Computed values

- K3Zn2F7 (space group I4/mmm): r²SCAN lattice parameter along the a axis 4.054 Å, lattice parameter c 21.09 Å, mass density 3.651 g/cm3, mean nearest-neighbour (NN) spacing 2.188 Å [expt.: a = 4.063, c = 21.22 Å (Sr3Ti2O7 type)]
- Cu2C2N2SeS (space group Pm): PBEsol lattice parameter along the a axis 5.929 Å, lattice constant b 3.865 Å, lattice parameter c 6.710 Å, mass density 3.380 g/cm3, mean nearest-neighbour (NN) spacing 1.488 Å, β angle of the conventional unit cell 112.0 degrees
- Fe5Co2Pt (space group R3m), +4.5% biaxial strain in the (0001) plane: PBEsol lattice parameter along the a axis 4.219 Å, lattice parameter c 19.42 Å, mass density 9.854 g/cm3, mean nearest-neighbour (NN) spacing 2.365 Å, minimum first-shell coordination distance d_min of Pt 2.504 Å, largest Pt–ligand distance in the first coordination shell 2.925 Å
- Mn2Co21B6 (space group Fm-3m): r²SCAN lattice parameter along the a axis 10.41 Å, mass density 8.308 g/cm3, mean nearest-neighbour (NN) spacing 2.110 Å, minimum first-shell coordination distance d_min of Mn 2.400 Å, largest Mn–ligand distance in the first coordination shell 2.400 Å
- Fe3Pt (space group P2/m): PBEsol lattice parameter along the a axis 2.583 Å, lattice constant b 4.041 Å, lattice parameter c 4.951 Å, mass density 11.92 g/cm3, mean nearest-neighbour (NN) spacing 2.478 Å, β angle of the conventional unit cell 102.2 degrees
- Y6N5F (space group C2/m), -1% biaxial strain in the (001) plane: r²SCAN lattice parameter along the a axis 5.947 Å, lattice constant b 10.29 Å, lattice parameter c 6.020 Å, mass density 5.946 g/cm3, mean nearest-neighbour (NN) spacing 2.362 Å, minimum first-shell coordination distance d_min of N 2.316 Å
- Li2HgSiSSe3 (space group Cm), Cm order with 67% unlike pairs: HSE06 lattice parameter along the a axis 8.013 Å, lattice constant b 8.087 Å, lattice parameter c 6.938 Å, mass density 4.595 g/cm3, mean nearest-neighbour (NN) spacing 2.323 Å
- Ba2CaS3 (space group P-3m1): r²SCAN lattice parameter along the a axis 4.364 Å, lattice parameter c 10.77 Å, mass density 3.842 g/cm3, mean nearest-neighbour (NN) spacing 3.062 Å
- ScAgCu2F8 (space group I-4), +2.4% biaxial strain in the (001) plane: HSE06 lattice parameter along the a axis 5.484 Å, lattice parameter c 10.20 Å, mass density 4.675 g/cm3, mean nearest-neighbour (NN) spacing 1.978 Å, minimum first-shell coordination distance d_min of Sc 2.117 Å, largest Sc–ligand distance in the first coordination shell 2.229 Å
- LaYScAlO6 (space group R3): PBEsol lattice parameter along the a axis 5.509 Å, lattice parameter c 13.28 Å, mass density 5.649 g/cm3, mean nearest-neighbour (NN) spacing 2.005 Å, minimum first-shell coordination distance d_min of Al 1.906 Å, largest Al–ligand distance in the first coordination shell 1.924 Å
- Mg2HgZnTe4 (space group P3m1): HSE06 lattice parameter along the a axis 4.529 Å, lattice parameter c 14.84 Å, mass density 5.196 g/cm3, mean nearest-neighbour (NN) spacing 2.754 Å
- LiMnI4 (space group P2/m): r2SCAN+rVV10 lattice parameter along the a axis 6.993 Å, lattice constant b 4.086 Å, lattice parameter c 7.007 Å, mass density 4.940 g/cm3, mean nearest-neighbour (NN) spacing 2.787 Å, β angle of the conventional unit cell 107.0 degrees
- CuHf (space group Pm-3m): PBEsol lattice parameter along the a axis 3.191 Å, mass density 12.37 g/cm3, mean nearest-neighbour (NN) spacing 2.764 Å
- C30H18 (space group P2_1/c), at 6 GPa: HSE06+D3 lattice parameter along the a axis 8.852 Å, lattice constant b 13.54 Å, lattice parameter c 6.138 Å, mass density 1.739 g/cm3, mean nearest-neighbour (NN) spacing 1.155 Å, minimum first-shell coordination distance d_min of C 1.073 Å [expt.: C30H18 (P21/c): a = 9.315, b = 14.983, c = 6.506 Å (single crystal, 100 K, single-crystal diffraction, on the paper's own axes)]
- CaRu2S5O (space group Cm), -1% uniaxial strain along [100]: r²SCAN lattice parameter along the a axis 6.248 Å, lattice constant b 10.68 Å, lattice parameter c 4.491 Å, mass density 4.641 g/cm3, mean nearest-neighbour (NN) spacing 2.150 Å, minimum first-shell coordination distance d_min of Ca 2.222 Å
- CePt2Zn3 (space group P6/mmm): PBEsol lattice parameter along the a axis 5.263 Å, lattice parameter c 4.280 Å, mass density 11.75 g/cm3, mean nearest-neighbour (NN) spacing 2.694 Å, minimum first-shell coordination distance d_min of Zn 2.625 Å, largest Zn–ligand distance in the first coordination shell 2.631 Å